{"compound": "rocksalt SrSe", "space_group": "Fm-3m", "experiment": "a = 6.24 Å (NaCl type)", "method": "MS2", "lattice parameter along the a axis [Å]": 6.256}
{"compound": "B1 ThC", "experiment": "a = 5.338 Å (NaCl type)", "method": "SCAN", "lattice parameter along the a axis [Å]": 5.351}
{"compound": "PbVO3Cl", "space_group": "Pnma", "experiment": "a = 10.058, b = 5.289, c = 7.187 Å (single crystal, 298 K, single-crystal X-ray diffraction, on the paper's own axes)", "method": "LAK", "lattice parameter along the a axis [Å]": 10.325, "unit-cell parameter b [Å]": 5.316, "unit cell dimension c [Å]": 7.285}
{"compound": "hexagonal YAlO3", "space_group": "P63/mmc", "experiment": "a = 3.68, c = 10.52 Å ((1,0)-type)", "method": "revPBE+D3", "lattice parameter along the a axis [Å]": 3.448, "unit cell dimension c [Å]": 11.448}
{"compound": "LiCu3TiS4", "space_group": "P-43m", "experiment": "a = 5.506 Å (single crystal, 293 K, single-crystal X-ray diffraction)", "method": "LDA", "lattice parameter along the a axis [Å]": 5.349}
{"compound": "SbF3", "space_group": "Ama2", "experiment": "a = 7.26, b = 7.46, c = 4.95 Å (single crystal, single-crystal diffraction, on the paper's own axes)", "method": "B3LYP", "lattice parameter along the a axis [Å]": 7.205, "unit-cell parameter b [Å]": 7.830, "unit cell dimension c [Å]": 5.244}
{"compound": "Fe2P", "space_group": "P-62m", "experiment": "a = 5.69, c = 3.458 Å (diffraction)", "method": "LDA", "lattice parameter along the a axis [Å]": 5.564, "unit cell dimension c [Å]": 3.414}
{"compound": "β-MgMoO4", "method": "r²SCAN", "lattice parameter along the a axis [Å]": 10.279, "unit-cell parameter b [Å]": 9.264, "unit cell dimension c [Å]": 7.036, "crystallographic angle β [°]": 107.17}
{"compound": "SbSeI", "space_group": "Pnma", "experiment": "a = 8.708, b = 4.131, c = 10.422 Å (on the paper's own axes)", "method": "vdW-DF2", "lattice parameter along the a axis [Å]": 9.305, "unit-cell parameter b [Å]": 4.347, "unit cell dimension c [Å]": 11.139}
{"compound": "Ag2In2GeSe6", "space_group": "Cc", "experiment": "a = 12.692, b = 7.492, c = 12.644 Å (on the paper's own axes)", "method": "r²SCAN+D4", "lattice parameter along the a axis [Å]": 12.794, "unit-cell parameter b [Å]": 7.535, "unit cell dimension c [Å]": 12.740, "crystallographic angle β [°]": 109.59}
{"compound": "SrCu2O2", "space_group": "I41/amd", "experiment": "a = 5.48, c = 9.82 Å", "method": "LAK", "lattice parameter along the a axis [Å]": 5.562, "unit cell dimension c [Å]": 9.910}
{"compound": "cubic Zr3N4", "experiment": "a = 6.74 Å (powder)", "method": "r²SCAN", "lattice parameter along the a axis [Å]": 6.777}
{"compound": "AgCd2GaS4", "space_group": "Pmn21", "experiment": "a = 8.139, b = 6.939, c = 6.601 Å (on the paper's own axes)", "method": "r²SCAN-L", "lattice parameter along the a axis [Å]": 8.214, "unit-cell parameter b [Å]": 6.935, "unit cell dimension c [Å]": 6.648}
{"compound": "tetragonal MgH2", "experiment": "a = 4.517, c = 3.021 Å (rutile, 298 K)", "method": "HSE06+D3", "lattice parameter along the a axis [Å]": 4.404, "unit cell dimension c [Å]": 2.968}
{"compound": "chalcopyrite AgInS2", "experiment": "a = 5.828, c = 11.19 Å (chalcopyrite, L.T., 298 K)", "method": "r²SCAN", "lattice parameter along the a axis [Å]": 5.897, "unit cell dimension c [Å]": 11.328}
{"compound": "Ba2InSbSe5", "space_group": "Cmc21", "experiment": "a = 4.305, b = 18.968, c = 13.034 Å (153 K, diffraction, on the paper's own axes)", "method": "SCAN", "lattice parameter along the a axis [Å]": 4.317, "unit-cell parameter b [Å]": 19.183, "unit cell dimension c [Å]": 13.241}
{"compound": "LuSi", "space_group": "Cmcm", "experiment": "a = 4.15, c = 3.75 Å (on the paper's own axes)", "method": "PBE0", "lattice parameter along the a axis [Å]": 4.151, "unit-cell parameter b [Å]": 10.278, "unit cell dimension c [Å]": 3.758}
{"compound": "Cu3Au-type PtCu3", "experiment": "a = 3.717 Å (cubic)", "method": "revPBE", "lattice parameter along the a axis [Å]": 3.753}
{"compound": "1T-ZrS2", "experiment": "a = 3.65, c = 5.82 Å", "method": "LAK", "lattice parameter along the a axis [Å]": 3.736, "unit cell dimension c [Å]": 6.006}
{"compound": "LiYbW2O8", "space_group": "P2/c", "method": "HSE06", "lattice parameter along the a axis [Å]": 4.954, "unit-cell parameter b [Å]": 5.927, "unit cell dimension c [Å]": 10.867, "crystallographic angle β [°]": 114.94}
{"compound": "thiospinel CuRh2S4", "experiment": "a = 9.72 Å (spinel)", "method": "optB88-vdW", "lattice parameter along the a axis [Å]": 9.882}
{"compound": "t-ZrO2", "experiment": "a = 3.599, c = 5.159 Å (powder X-ray diffraction)", "method": "PBE0", "lattice parameter along the a axis [Å]": 3.590, "unit cell dimension c [Å]": 5.203}
{"compound": "La5Si3", "space_group": "I4/mcm", "experiment": "a = 7.95 Å", "method": "r²SCAN+D3", "lattice parameter along the a axis [Å]": 7.995, "unit cell dimension c [Å]": 13.879}
{"compound": "Na2Te", "space_group": "Fm-3m", "experiment": "a = 7.314 Å (antifluorite)", "method": "r²SCAN-L", "lattice parameter along the a axis [Å]": 7.237}